Calculated properties

crystal  symmetry  system  method  remark  volume per atom [Å³ per atom]  experiment
MoSSe  P3m1  -  GFN1-xTB (tight binding)  doubtful: it relaxed to a cell whose proportions differ from the given one's by over 8%  18.9  -
FeTaS4  P-6m2  (0001) in-plane biaxial strain of +4.5%  rev-vdW-DF2  -  18.9  -
SrHg2  P6/mmm  -  r2SCAN  -  28.9  volume = 27.13 Å³/atom (diffraction)
Ba2ZrSnO6  P4/mmm  -2.4% biaxial strain in the (110) plane  rigid-ion Morse (force field)  -  13.9  -
lead titanate (PbTiO3)  R3m  uniaxially strained by +2% along [0001]  PBEsol  -  12.5  unstrained PbTiO3 (P4mm): volume = 12.66 Å³/atom (90 K, diffraction)
ZrWO5  I4mm  -  PBE  -  19.8  -
CuZr  Cm  (001) in-plane biaxial strain of +0.5%  PET-OMAD-S (machine-learned potential)  -  16.9  -
wurtzite InN  P63mc  -  r2SCAN  -  15.6  volume = 15.39 Å³/atom (diffraction)